At the PBE+D3 level, a sheet of Sn4Se5S3 [Cm] (2 layers) (remark: doubtful) shows an IP of 6.15 eV.

In the lab, Cs2SnBr2I4 (alloy, Fm-3m) shows an optical gap of 1.4 eV (film, UV-vis-NIR absorption edge). According to HSE06@PBE, Cs<sub>2</sub>SnBr<sub>2</sub>I<sub>4</sub> [I4/mmm, #139] has a calculated band gap of 1.14 eV.